Computed values

When BaCu2O2F2 (space group #80) is calculated with r2SCAN, the maximum local magnetic moment is 0.54 μ_B, the saturation magnetisation μ_0M_s is 0.00 T and the E(lowest non-FM order) − E(FM) is -77 meV per magnetic atom. We ran r2SCAN on vacancy-ordered double perovskite Rb2ZrCl6 (space group #225) and found that its cell volume per atom is 29.6 A^3/atom. In experiments on it, the volume is 29.29 Å³/atom (diffraction). We ran r2SCAN+rVV10 on SnIF (space group #62) and found that its computed minimum direct band gap is 2.70 eV. When zircon-type ScPO4 (space group I41/amd) is calculated with DD-r2SCANH, the E_g^dir − E_g (DD-r2SCANH) is 0.29 eV. We ran r2SCAN on GdSc2Be3Si3 (space group P-6m2) and found that its rigidity modulus is 88.5 GPa and its E is 205 GPa. We ran r2SCAN+U on NaNiInF6 (space group #150) and found that its ρ is 4.51 g/cm3 and its formation energy with respect to competing phases is 26 meV atom⁻¹. We ran DD-r2SCANH with spin-orbit coupling on Cs2ThF6 (space group #225) and found that its E_g^dir − E_g (DD-r2SCANH) is 0.13 eV. We ran HSEsol on AgAlTeSe (space group #24) and found that its computed bandgap energy is 1.99 eV. We ran r2SCAN on Li9Ge2 (space group C2/m) and found that its maximum local magnetic moment is 0.06 μ_B, its saturation magnetisation μ_0M_s is 0.07 T, its absolute value of the spin polarization at E_F is 82 % and its E(lowest non-FM order) − E(FM) is 7 meV per magnetic atom. When K3Pb13 (space group Fm-3) is calculated with r2SCAN, the formation energy per atom is -0.03 eV/atom. We ran r2SCAN+rVV10 on TlMgIBr2 (space group #62) and found that its total magnetic moment per atom is 0.00 μ_B/atom. We ran r2SCAN on Mn5As2Se2 (space group #115) (remark: the magnetic order is undecided) and found that its total magnetic moment per atom is 0.00 μ_B/atom. We ran PBE on Na3TaS4 (space group #217) and found that its total magnetic moment per atom is 0.00 μ_B/atom. We ran r2SCAN on Cs3Er2F9 (space group #160) and found that its cell volume per atom is 20.9 A^3/atom. When Sr6Au2N3Cl (space group #164) is calculated with HSE06, the computed minimum direct band gap is 1.29 eV. We ran HSE06 on ZnNi2F6 (space group P42/mnm) and found that its computed bandgap energy is 5.99 eV. When LiH (space group Fm-3m) is calculated with PBE, the ρ is 0.82 g/cm3, the formation energy with respect to competing phases is -416 meV atom⁻¹ and the E_coh per atom is 2.35 eV/atom. As measured, LiH (Fm-3m) has a density of 0.78 g/cm³ (relative density) and a cohesive energy of 112.5 kcal/mol (298 K). When FeF3 (space group #74) is calculated with r2SCAN+U, the formation energy per atom is -2.63 eV/atom. Experimentally, FeF3 (D0_12, R-3c) has a formation enthalpy of -1041.8 kJ/mol, or -2.6994 eV/atom (298 K). We ran r2SCAN on Sc5As3P (space group #193) (remark: the magnetic order is undecided) and found that its maximum local magnetic moment is 0.27 μ_B, its saturation magnetisation μ_0M_s is 0.10 T, its absolute value of the spin polarization at E_F is 9 % and its E(lowest non-FM order) − E(FM) is 2 meV per magnetic atom. We ran PBEsol on CsPbAsO4 (space group #62) (compare: structure) and found that its GGA-PBEsol atomic volume is 18.79 A^3/atom and its formation energy calculated with the PBEsol functional is -1.517 eV/atom. We ran HSE06 on Ba2ScHO3 (space group #107) and found that its computed bandgap energy is 4.99 eV. When Mn2AlTi3O8 (space group #166) is calculated with r2SCAN, the formation energy per atom is -2.83 eV/atom. When Ag7ZrF15 (space group #8) is calculated with r2SCAN, the ρ is 5.59 g/cm3, the formation energy with respect to competing phases is 14 meV atom⁻¹, the E_coh per atom is 3.57 eV/atom and the N(E_F) is 0.26 per eV per atom. When RaMgAcTaO6 (space group #131) (start: r²SCAN) is calculated with G0W0 from r2SCAN, the min. E_g^dir (G0W0, r2SCAN start) is 5.78 eV and the smallest vertical gap minus band gap by single-shot GW on r2SCAN orbitals is 0.00 eV. We ran r2SCAN on TmPdZn (space group #62) and found that its cell volume per atom is 18.7 A^3/atom. When Cs2MoO4 (space group #227) is calculated with HSE06, the computed bandgap energy is 5.06 eV. When C2H9N5Cl2 (space group #14) is calculated with r2SCAN+rVV10, the formation energy per atom is -0.46 eV/atom. We ran r2SCAN+rVV10 on Cs5CuO2Se (space group P4/mmm) and found that its formation energy per atom is -1.23 eV/atom. We ran r2SCAN on MnCrO3(OH) (space group #6) and found that its maximum local magnetic moment is 2.45 μ_B, its saturation magnetisation μ_0M_s is 0.00 T and its E(lowest non-FM order) − E(FM) is -37.1 meV per magnetic atom. We ran r2SCAN on SrCa3PtO6 (space group #167) and found that its total magnetic moment per atom is 0.00 μ_B/atom. We ran r2SCAN+rVV10 on α-BeI2 and found that its ρ is 4.28 g/cm3, its formation energy with respect to competing phases is 13 meV atom⁻¹ and its E_coh per atom is 2.90 eV/atom. In experiments on it, the density is 4.325 g/cm³ (orthorhombic, 298 K). In experiments on BeI2 (phase not stated), the cohesive energy is 2.52 eV per atom (heats of formation). When AgFe2Cl8 (space group #12) is calculated with r2SCAN+U, the total magnetic moment per atom is 0.00 μ_B/atom.